{"formula": "Pb2(BO3)(NO3)", "sg": "P3", "xc": "r2SCAN+rVV10", "E_f [eV atom⁻¹]": -1.4}
{"formula": "Ca1 Mg2 Pt2", "sg": "P4/mmm", "xc": "PBEsol", "ρ(300 K) [μΩ cm]": 8}
{"formula": "NaHg2O2I", "sg": "P6222", "xc": "r2SCAN", "E_f [eV atom⁻¹]": -0.8}
{"formula": "Ag1 As5 Bi1 P8 Sb1", "sg": "Pnma", "xc": "r2SCAN", "net magnetization [μB/atom]": 0.0}
{"formula": "Bi1 Cu1 Se2", "sg": "R-3m", "xc": "a calculation of effective masses (r2SCAN on HSE06's structure, without spin-orbit coupling)", "hole effective mass in the lightest direction [m_0]": 0.265, "highest hole effective mass in any crystal direction [m_0]": 0.267, "vertical energy spacing from the valence band edge to the next band below [eV]": 0.54}
{"formula": "iodine pentoxide", "sg": "P21/c", "xc": "r2SCAN+D4", "remark": "without LO-TO splitting", "highest optical phonon frequency at Γ [cm⁻¹]": 843, "lab value": "highest zone-centre phonon = 834 cm⁻¹ (Raman spectroscopy)"}
{"formula": "Ba1 Ge3 Sn1", "sg": "I4mm", "xc": "r2SCAN", "net magnetization [μB/atom]": 0.0}
{"formula": "Rh2 Y1 Zn3", "sg": "Cmm2", "case": "spin-restricted", "xc": "r2SCAN", "volume [Å³ per atom]": 16}
{"formula": "O5 Sb2 Si1", "sg": "C2/c", "xc": "PBEsol", "volume [Å³ per atom]": 17}
{"formula": "BaCu2Sb2", "sg": "P4/nmm", "xc": "r2SCAN", "energy width of the hyperbolic regime [eV]": 0.23, "chroma √(a*² + b*²)": 10, "lightness L*": 69, "redness (a*)": -3, "b*": -9, "minimum plasma frequency over polarization directions [eV]": 2.37}
{"formula": "Al1 Zn1", "sg": "R-3m", "xc": "r2SCAN, for the best-conducting or the mean polarisation", "lowest plasmon energy ħω_p (highest-conductivity or averaged polarization) [eV]": 14.60}
{"formula": "O6 W1 Zn3", "sg": "R3", "xc": "HSE06", "theoretical Eg (direct) [eV]": 4.24, "D_calc [g cm⁻³]": 7.27, "ΔE vs. competing phases [meV per atom]": 64}
{"formula": "Cs1 Na1 O3 Zr1", "sg": "I4mm", "xc": "r2SCAN", "volume [Å³ per atom]": 17}
{"formula": "Cs1 Nb1 O6 W1", "sg": "Cc", "xc": "r2SCAN, of the electrons alone, at long wavelengths", "index of refraction (n)": 2.157, "birefringence": 0.070}
{"formula": "B1 O4 Sb1", "sg": "I-4", "xc": "a calculation of effective masses (r2SCAN on HSE06's structure, without spin-orbit coupling)", "average effective mass of holes [m_0]": 5.09, "electron effective mass for density of states calculations [m_0]": 0.61, "lightest principal electron mass [m_0]": 0.56, "maximum directional electron effective mass [m_0]": 0.66, "energy of the next band above the CBM at the same k-point, relative to the CBM [eV]": 4.34, "hole DOS mass [m_0]": 14.41}
{"formula": "B1 Br2 H4 Tl3", "sg": "Cmcm", "xc": "r2SCAN+rVV10", "D_calc [g cm⁻³]": 6.43, "ΔE vs. competing phases [meV per atom]": 14, "cohesive energy [eV atom⁻¹]": 2.98}